First-principles data

Sc4Pd2In5 (#55) was studied in r²SCAN, where its atomic volume equals 21.2 Å³/atom.
Within r²SCAN+rVV10, AuSiP (#160) is found to have an atomic volume of 20.0 Å³/atom.
silver orthogermanate (#86) was studied in r²SCAN, where its atomic volume equals 15.2 Å³/atom. As measured, Ag4GeO4 (P-1) has a volume of 14.52 Å³/atom (diffraction).
Within r²SCAN+U, LiFeF3 (#36) is found to have an atomic volume of 11.1 Å³/atom.
Within r²SCAN, Sr2PtIn3 (Cm) is found to have an atomic volume of 27.4 Å³/atom.
Within r²SCAN, TaNb2Au (#131) is found to have an atomic volume of 17.7 Å³/atom.
Li2TcF6 (#136) was studied in r²SCAN, where its atomic volume equals 10.9 Å³/atom.
Within r²SCAN, RhSi2 (#225) is found to have an atomic volume of 15.0 Å³/atom.
CdZn4O5 (#119) was studied in r²SCAN, where its atomic volume equals 12.6 Å³/atom.
Within r²SCAN, BiGe4Te5 (#166) is found to have an atomic volume of 27.8 Å³/atom.
Within r²SCAN+rVV10, SnTe2 (P-3m1) is found to have an atomic volume of 32.2 Å³/atom.
SiSb (C2/m) was studied in r²SCAN+D4, where its atomic volume equals 28.3 Å³/atom.
Within r²SCAN+rVV10, In3GaBi4 (#215) is found to have an atomic volume of 32.4 Å³/atom.
Within r²SCAN+rVV10, Rb2U3O8(TeO3)2 (#2) is found to have an atomic volume of 17.4 Å³/atom. Experiment gives it a volume of 17.52 Å³/atom (diffraction).
Within r²SCAN, Ba4Mo3O10 (#64) (spin-restricted) is found to have an atomic volume of 15.3 Å³/atom.
Within r²SCAN, LaIrAl4 (#51) is found to have an atomic volume of 19.2 Å³/atom.
Within r²SCAN+rVV10, AgMg3Se4 (#121) is found to have an atomic volume of 26.1 Å³/atom.
Within r²SCAN, Ba3TmRu2O9 (P63/mmc) is found to have an atomic volume of 14.3 Å³/atom. As measured, Ba3TmRu2O9 (P63/mmc) has a volume of 14.37 Å³/atom (diffraction).
ErZnAsO (#129) was studied in r²SCAN+rVV10, where its atomic volume equals 16.5 Å³/atom.
bismuth tungsten oxide (#41) was studied in HSE, where its atomic volume equals 14.1 Å³/atom. In experiments on Bi2WO6 (Pca21), the volume is 13.53 Å³/atom (296 K, diffraction).
Within HSE, Ag2GaAlTe4 (#82) is found to have an atomic volume of 30.8 Å³/atom.
Li2MgZrO4 (#119) was studied in r²SCAN, where its atomic volume equals 9.9 Å³/atom.
LiMg6 (P63/m) was studied in r²SCAN, where its atomic volume equals 22.1 Å³/atom.
TiNi6Si (#123) was studied in r²SCAN, where its atomic volume equals 10.9 Å³/atom.
Within r²SCAN, AgCuZnSiTe4 (#82) is found to have an atomic volume of 28.2 Å³/atom.
MnGa(BO3)2 (P-1) was studied in r²SCAN+U, where its atomic volume equals 8.9 Å³/atom.
AgZn2AlSe4 (#121) was studied in r²SCAN+rVV10, where its atomic volume equals 23.3 Å³/atom.
Within r²SCAN+rVV10, Ca4InO5 (#87) is found to have an atomic volume of 13.9 Å³/atom.
Within r²SCAN, Ba2Sr3Pd (#71) is found to have an atomic volume of 51.0 Å³/atom.
MgZn3Te4 (#215) was studied in r²SCAN, where its atomic volume equals 29.9 Å³/atom.
Sb4Te3Se3 (#26) was studied in HSE06+D3, where its atomic volume equals 28.6 Å³/atom.
CsAgGeF6 (#149) was studied in r²SCAN+rVV10, where its atomic volume equals 19.5 Å³/atom.